Q: What does DFT-PBE give for Er₃Ir₁₁B₄ in #65?
A: The volume per atom is 14.8 Å³ per atom.

Task: estimate the r2SCAN+rVV10 result for Nb₂Se₃S in #156.
Answer: volume per atom 21.6 Å³ per atom

Task: estimate the DFT-r2SCAN result for BaPbCu₄O₄ in #13.
Answer: volume per atom 16.1 Å³ per atom

Q: What does r2SCAN+U give for Fe4Ga3AlO12 in Pm?
A: The total magnetic moment per atom is 0.00 Bohr magnetons per atom.

Task: estimate the DFT-r2SCAN result for ScRh₂Al in #225.
Answer: B0 180 GPa

Q: What does r2SCAN+U+rVV10 give for K₂FeBr₄ in #121 (remark: the magnetic order is undecided)?
A: The maximum on-site magnetic moment is 3.57 μB, the saturation magnetization is 0.15 T and the E(lowest non-FM order) − E(FM) is 0.0 meV per magnetic atom.

Task: estimate the HSEsol result for NaAgTe in #129.
Answer: total magnetic moment per atom 0.00 Bohr magnetons per atom

Q: What does DFT-r2SCAN give for LiInSn in P63mc?
A: The density is 5.37 g/cm3, the formation energy ΔEcp relative to the most competing phases is 34 meV/atom, the cohesive energy (E_coh) is 2.68 eV per atom and the DOS at EF is 0.07 per eV per atom.

Q: What does r2SCAN+rVV10 give for PbAlF₇ in #67?
A: The first-stage gravimetric F₂ release capacity is 5.2 %.

Q: What does r2SCAN+D4 give for LuH₂(BH₄) in #50?
A: The density is 4.98 g/cm3 and the formation energy ΔEcp relative to the most competing phases is 42 meV/atom.

Task: estimate the r2SCAN+U+rVV10 result for MnScO₃ in #2.
Answer: maximum on-site magnetic moment 3.30 μB, saturation magnetization 0.00 T and E(lowest non-FM order) − E(FM) -16 meV per magnetic atom
Experimentally, MnScO3 (hexagonal, P63cm) has an ordered moment of 4 μB (for Mn, 4.2 K, approximate).

Q: What does DFT-HSE06 give for Cs4BiSbCl12 in R-3m?
A: The calculated smallest direct gap is 1.38 eV.

Task: estimate the DFT-r2SCAN result for ScOF in I41md.
Answer: volume per atom 13.9 Å³ per atom
Experimentally, ScOF (P21/c) has a volume of 11.46 Å³/atom (diffraction).

Q: What does DFT-PBE give for PbF₂ (lead(II) fluoride) in #136?
A: The formation energy from the elements is -2.32 eV per atom.
In experiments on PbF2 (orthorhombic, Pnma), the formation enthalpy is -664 kJ/mol.

Q: What does DFT-r2SCAN give for Tl₂GeF₆ (thallium hexafluorogermanate) in #225?
A: The total magnetic moment per atom is 0.00 Bohr magnetons per atom.

Task: estimate the r2SCAN+U result for GaCrWO₆ in #102.
Answer: incompressibility 230 GPa, G 114 GPa and modulus of elasticity in tension 293 GPa